| Crystal | Symmetry | Method | Result | expt. |
|---|---|---|---|---|
| zinc diarsenide | P2₁/c, monoclinic | r2SCAN+rVV10 | cohesive energy 2.80 eV per atom | - |
| Sm₄GaSbS₉ | Aea2, orthorhombic | MS2 | lattice constant a 13.631 Å; lattice constant b 13.956 Å; lattice constant c 14.275 Å | a = 13.64, b = 13.983, c = 14.166 Å (293 K, diffraction, on the paper's own axes) |